We ran r2SCAN on a neutral As-site vacancy (VAs) (site 2 of 4) in In5GaP2As4 [P3m1] (48-atom cell, from the pure elements) and found that its formation energy is 2.72 eV.
We ran N12 on Fe2Ni3Cu [P4/mmm] and found that its total magnetic moment per atom is 1.08 μB per atom.
When Ge substituting for Pb in α-PbO2 [Pbcn] (1 in 8) is calculated with M05-2X, the computed widest DOS gap near the Fermi level E_F is 3.539 eV and the computed E_LUMO − E_HOMO is 3.539 eV. Experiment gives undoped PbO2 (β, P42/mnm) an optical gap of 1.7 eV.
We ran PBEsol on Ti2TaFe [P4/mmm] and found that its incompressibility is 178 GPa.
When Nb4Mo2Si3Ge [Amm2] is calculated with SCAN (remark: doubtful: it includes the strain energy of another functional's geometry), the ΔE_mix vs. P4/mbm Nb2MoSi2 and P4/mbm Nb2MoGe2 is 2.020 meV/atom.
We ran PBEsol on the (11-20) Zr2TiVN4 surface [R3m] (7.7 Å film) and found that its DOS within ~0.2 eV of E_F is 0.545 states/eV per atom.
When CaLaPd4Ge2 [P-6m2] is calculated with HSE06, the DOS within ~0.2 eV of E_F is 0.460 states/eV per atom.
When a Li substitutional on Mg (LiMg) in Cs2SrMgBi2 [P-4m2] (1 in 4) is calculated with r2SCAN+D4, the net μ_spin per cell is 1 Bohr magnetons and the largest local spin magnetic moment μ_spin is 0.119 Bohr magnetons.
We ran PBEsol on a neutral Y vacancy (site 1 of 3) in Y5Zr3N8 [R-3m] (32-atom cell, from the pure elements) and found that its formation energy is 5.49 eV.
We ran OFR2 on an Ag substitutional on vanadium (Ag(V)) in C15 TaV2 [Fd-3m] (1 in 16) (remark: doubtful: it includes the strain energy of another functional's geometry) and found that its substitutional energy is 0.65 eV.
We ran r2SCAN on the (100) Zn2In3 surface [P4/mbm] (10.8 Å film) and found that its WF is 4.18 eV.
When a Ga substitutional on Ge (GaGe) (site 6 of 7) in Ge7S2Se2Te3 [Cm] (1 in 28) is calculated with PET-MAD-S 1.6 (machine-learned potential), the substitutional energy is -0.31 eV.
When a Hf substitutional on Zr (HfZr) in ZrAgCu [P-6m2] (1 in 12) is calculated with r2SCAN+SOC, the DOS within ~0.4 eV of E_F is 0.617 states/eV per atom.
When a Ga substitutional on Si (GaSi) in Ti2CSi [P63/mmc] (1 in 8) is calculated with r2SCAN, the DOS within ~0.4 eV of E_F is 0.361 states/eV per atom.
When CdNbVO6 [Amm2] is calculated with HSE06, the ΔH_f is -2.25 eV/atom.
When the neutral In self-interstitial (In(i)) in In7Te [Fm-3m] (32-atom cell, Te-rich) is calculated with optPBE-vdW (remark: doubtful: it includes the strain energy of another functional's geometry), the formation energy is 1.40 eV.
We ran r2SCAN+SOC on a Sn substitutional on Sb (SnSb) in CdSbP [C2] (1 in 8) (remark: doubtful: it includes the strain energy of another functional's geometry) and found that its substitutional energy is 0.78 eV.
We ran r2SCAN+rVV10 on a Cr substitutional on W (CrW) in WMoS2Se2 [Pmn21] (1 in 4) and found that its computed widest DOS gap near the Fermi level E_F is 0.815 eV and its computed E_LUMO − E_HOMO is 0.815 eV. As measured, WMoS2Se2 (alloy, P63/mmc) has an optical gap of 1.74 eV (nanostructure, UV-Vis absorbance).
We ran HSE06 on the (100) surface of HfZr4C4 [I4/m] (11.1 Å film) and found that its DOS within ~0.2 eV of E_F is 0.210 states/eV per atom.
When a neutral Co-site vacancy (VCo) in CoAgCu4 [P4mm] (54-atom cell) is calculated with r2SCAN+rVV10, the DOS within ~0.4 eV of E_F is 0.417 states/eV per atom, the spin polarization near the Fermi level is -28.72 %, the net μ_spin per cell is 13.98 Bohr magnetons and the largest local spin magnetic moment μ_spin is 1.921 Bohr magnetons.
When WMo2S6 [Cm] is calculated with rev-vdW-DF2, the computed minimum direct band gap is 0.928 eV.
When Zr6SiSb2 [P31m] is calculated with r2SCAN, the unit-cell edge length a is 7.566 Å and the unit cell dimension c is 3.945 Å.
When Pd3Zn2Al2 [R-3m] is calculated with r2SCAN+rVV10, the DOS within ~0.2 eV of E_F is 0.242 states/eV per atom.
When AuInTe2 [I-42m] is calculated with MACE-MPA-0+D3(BJ) (machine-learned potential), the volume per atom is 33.1 Å3/atom.
We ran rev-vdW-DF2 on the (11-20) surface of NaRhS2 [P-3m1] (10.8 Å film) and found that its computed minimum direct band gap is 0.286 eV.
When the (001) surface of KGaSe2 [C2/c] (5.4 Å film) is calculated with HSE06, the electron affinity χ is 2.38 eV.
When the (10-11) CoPt4 surface [R-3m] (7.1 Å film) is calculated with r2SCAN, the total magnetic moment per atom is 0.66 μB per atom.
When a neutral Ge-on-Pt antisite (14-fold site) in PtCoGe [P3m1] (36-atom cell) is calculated with PBEsol (remark: doubtful), the DOS within ~0.4 eV of E_F is 0.729 states/eV per atom.
When Pt4Cu3 [I4/mmm] is calculated with MEAM (force field), the stiffness matrix element C44 is 77.97 GPa, the ν_VRH is 0.365, the polycrystalline longitudinal elastic wave velocity v_l is 4.030 km/s, the transverse elastic wave velocity in the polycrystal is 1.856 km/s and the Debye temperature from elastic constants is 259.9 K.
When the (101) surface of Co5Si [P4/mmm] (9.9 Å film) is calculated with LDA, the DOS within ~0.2 eV of E_F is 1.037 states/eV per atom, the spin polarization near the Fermi level is -51.72 % and the largest local spin magnetic moment μ_spin is 1.823 Bohr magnetons.
We ran PBEsol0 on KHI2 [I4/mcm] and found that its incompressibility is 11 GPa.
We ran HSE06+D3(BJ) on Hf substituting for Ga (site 2 of 2) in gamma-GaSe [R3m] (1 in 14) and found that its computed widest DOS gap near the Fermi level E_F is 0.992 eV, its computed E_LUMO − E_HOMO is 0.442 eV, its net μ_spin per cell is 1 Bohr magnetons and its largest local spin magnetic moment μ_spin is 0.492 Bohr magnetons. Measurements on undoped GaSe (R3m) find a band gap of 2.1 eV (Photoluminescence).